- SrCuAs in P-6m2: BEEF-vdW cell volume per atom 23.4 Å³ per atom
- ZnNbCu$_{4}$ in F-43m: PET-OMat-S (machine-learned potential) cell volume per atom 13.4 Å³ per atom
- ordered ZnSn$_{0.5}$Ge$_{0.5}$N$_{2}$ in I-4, uniaxially strained by +0.5% along [001]: r²SCAN cell volume per atom 12.4 Å³ per atom
- Ge2SSe3 in Cm, -3.6% biaxial strain in the (001) plane: PBEsol+D3(BJ) cell volume per atom 23.3 Å³ per atom
- Ga$_{3}$Al$_{2}$BP$_{6}$ in P3m1: PET-OMat-S (machine-learned potential) cell volume per atom 19.3 Å³ per atom
- ordered SnS$_{0.5}$Se$_{0.5}$Te in Pm: optB88-vdW cell volume per atom 29.5 Å³ per atom
- ordered Cd$_{0.2}$Zn$_{0.8}$Se in I-4m2: HSE06 cell volume per atom 24.2 Å³ per atom
- SrAgI5Br in P1: PET-OMAD-S (machine-learned potential) cell volume per atom 40.2 Å³ per atom
- AgAu$_{2}$TeSe$_{3}$Br in Cm: r²SCAN cell volume per atom 28.0 Å³ per atom
- AgCd$_{2}$InS$_{4}$ in I-42m, under 1.5 GPa: PBEsol cell volume per atom 23.7 Å³ per atom
- BiBr$_{3}$ in C2/m: r2SCAN+rVV10 cell volume per atom 35.3 Å³ per atom [experiment: volume 36.37 Å³/atom (diffraction)]
- Cu$_{2}$AgAl$_{3}$ in P4/mmm: r²SCAN cell volume per atom 14.2 Å³ per atom
- ScInS2 in P63/mmc: rev-vdW-DF2 cell volume per atom 22.2 Å³ per atom
- Ti$_{6}$ZnGa in Pm-3: rVV10 cell volume per atom 16.3 Å³ per atom
- half-Heusler LiZnN: PBEsol cell volume per atom 9.6 Å³ per atom [experiment: volume 9.67 Å³/atom (diffraction)]
- ordered Cd$_{0.25}$Zn$_{0.75}$Te in R3m, uniaxially strained by +1.5% along [11-20]: PBEsol cell volume per atom 29.6 Å³ per atom
- PtNiCuAl$_{3}$ in P3m1, uniaxially strained by +2.4% along [1-100]: vdW-DF-C09 cell volume per atom 13.3 Å³ per atom
- Zr$_{5}$VAu$_{2}$ in P-4m2: r²SCAN (remark: not the ground state) cell volume per atom 20.1 Å³ per atom
- δ-AuSn in P63/mmc, +3% uniaxial strain along [1-100]: r²SCAN cell volume per atom 23.1 Å³ per atom [experiment: unstrained AuSn (P63/mmc): volume 22.35 Å³/atom (diffraction)]
- Cu$_{2}$CdGeSe$_{3}$Te in Cm: PBEsol cell volume per atom 23.9 Å³ per atom
- ordered In$_{0.25}$Ga$_{0.75}$P in P3m1, biaxial ε$_{∥}$ = -1.2%, (10-10) plane: PBEsol cell volume per atom 21.0 Å³ per atom
- PdP2O6 in Pmna, +1.5% uniaxial strain along [100]: MACE-MPA-0 (machine-learned potential) cell volume per atom 15.4 Å³ per atom [experiment: unstrained PdP2O6 (Pmna): volume 13.41 Å³/atom (diffraction)]
- ordered Ge$_{0.625}$Si$_{0.375}$ in Cm, biaxial ε$_{∥}$ = -1%, (010) plane: GFN1-xTB (tight binding) cell volume per atom 23.1 Å³ per atom
- YSc$_{3}$In$_{2}$N$_{6}$ in P3m1: r2SCAN-L cell volume per atom 12.4 Å³ per atom
- PS$_{2}$ in C2/m: SCAN+rVV10 cell volume per atom 19.3 Å³ per atom
- ordered PbS$_{0.2}$Se$_{0.6}$Te$_{0.2}$ in I4mm, uniaxially strained by -2.25% along [001]: r²SCAN cell volume per atom 29.9 Å³ per atom
- ordered Ba$_{0.5}$Ca$_{0.5}$S in R-3m: r²SCAN cell volume per atom 27.9 Å³ per atom
- InGa5PAs5 in Pmm2: PET-OMat-S (machine-learned potential) cell volume per atom 24.2 Å³ per atom
- Ir$_{10}$NiPt in I4/mmm: PBEsol cell volume per atom 13.9 Å³ per atom
- Ag$_{3}$Al$_{5}$ in P-6m2: EAM (force field) cell volume per atom 16.9 Å³ per atom
- Ta$_{2}$SiC in Immm: PET-MAD-S 1.6 (machine-learned potential) cell volume per atom 14.7 Å³ per atom
- ordered Sc$_{0.625}$In$_{0.375}$N in Pmmm: r²SCAN cell volume per atom 11.9 Å³ per atom